Calculated properties

At the DFT (r2SCAN) level, Co6 Fe2 Ni1 Y3 (space group R$\bar{3}$m) shows a magnetic moment of 1.07 Bohr magnetons per atom.

According to DFT (r2SCAN), Au6 Mn1 Ta1 (space group C2/m) has a volume of 17.1 Å³ per atom.

According to hybrid DFT (HSE06), Y2Ni3AlGe4 (space group P-4m2) has a volume of 16.3 Å³ per atom.

According to DFT-PBEsol, Cd5 Hg1 S2 Te4 (space group P3m1) has a lowest q = 0 optical phonon frequency ν$_{opt}$ (minus sign if imaginary) of 18.30 cm^-1.

According to r²SCAN+SOC, Al1 N1 Se1 Zn1 (space group R3m) has a calculated band gap of 0.00 eV.

At the SCAN level, Ni1 Sc1 (space group Pm$\bar{3}$m) shows a volume of 15.5 Å³ per atom. Experimentally, Ni1 Sc1 (Pm-3m) has a volume of 15.94 Å³/atom (diffraction).

According to PET-OMat-S (machine-learned potential), As2 Cu1 La1 Na1 Ni1 (space group P$\bar{6}$m2) ((0001)-plane biaxial strain: -1.6%) has a volume of 20.2 Å³ per atom.

According to r²SCAN-L, Cl12 Re1 Te2 (space group P$\bar{1}$) (+1.2% [001] uniaxial strain) has a magnetic moment of 0.20 Bohr magnetons per atom.

At the DFT-PBEsol level, ordered Ga$_{0.375}$Al$_{0.625}$As (space group Cm) (Cm chemical order, 50% hetero-pairs) shows a calculated E$_{g}$ (direct) of 0.985 eV.

At the MACE-MPA-0 (machine-learned potential) level, Pt1 Pu1 (space group Pm$\bar{3}$m) shows a shear modulus (VRH average) of 17.00 GPa, a polycrystalline Young's modulus (Hill) of 48.37 GPa, a ΔE relative to Cmcm of 48.90 meV per atom, a Poisson's ratio (Voigt–Reuss–Hill average) of 0.422, a longitudinal wave speed c$_{L}$ in a polycrystal of 2.755 km/s and a polycrystalline shear wave velocity of 1.009 km/s.

At the DFT-PBEsol level, Br5 Cs2 O1 Ta1 (space group I4mm) shows a volume of 33.2 Å³ per atom.

At the DFT-PBEsol level, Cu1 Hg2 In1 S4 (space group Cm) ((100)-plane biaxial strain: -3.6%) shows a strain energy E$_{s}$ of 19.62 meV per atom and a half-trace of the in-plane stress tensor (compression negative) of -3.749 GPa.